Calculated properties

When monoclinic ordered MgS<sub>0.25</sub>Te<sub>0.75</sub> in #8 (-1% biaxial strain parallel to (001)) is calculated with DFT-r2SCAN (remark: without LO-TO splitting), the highest phonon wavenumber at q = 0 (without LO–TO splitting) is 332 cm⁻¹. When A15 Nb<sub>3</sub>Rh (+1% [110] uniaxial strain) is calculated with DFT-HSE06, the theoretical energy band gap is 0.00 eV. In experiments on unstrained Nb3Rh (Pm-3n), the band gap is 0 eV (a metal, no gap). When monoclinic GaSbS<sub>2</sub> in #13 is calculated with DFT-HSE06, the formation enthalpy is -0.39 eV per atom. We ran DFT (LDA) on monoclinic Cd<sub>2</sub>Si<sub>2</sub>PSbAs<sub>2</sub> in #5 (-1% [010] uniaxial strain) and found that its theoretical direct band gap is 0.588 eV. We ran DFT-HSE06 on hexagonal Ti<sub>3</sub>GaC<sub>2</sub> in #194 and found that its cell volume per atom is 12.3 A^3/atom. When orthorhombic Mg<sub>4</sub>Bi<sub>2</sub>AsPO<sub>12</sub> in #38 is calculated with SevenNet-l3i5 (machine-learned potential) (remark: doubtful: the cell and its end members may not have kept one structure), the enthalpy of mixing ΔH<sub>mix</sub> from the Cmcm end members Mg<sub>2</sub>BiPO<sub>6</sub> and Mg<sub>2</sub>BiAsO<sub>6</sub> is 2.772 meV/atom. We ran DFT-HSE06 on NaS in R3m and found that its density is 2.008 g/cm3, its mean distance to the closest neighbouring atom is 2.488 Å, its unit-cell edge length a is 4.440 Å, its c lattice constant is 16.00 Å and its mean first-shell distance at the S site is 2.140 Å. Experiment gives NaS (α, Na2O2 type, P-62m) a density of 2.01 g/cm³. When InGaBAlAs4 in Pm (on the lattice of InGaBAlP4) is calculated with DFT-PBEsol (remark: doubtful: the gap is so narrow that the bands may be crossed or inverted), the theoretical direct band gap is 0.113 eV.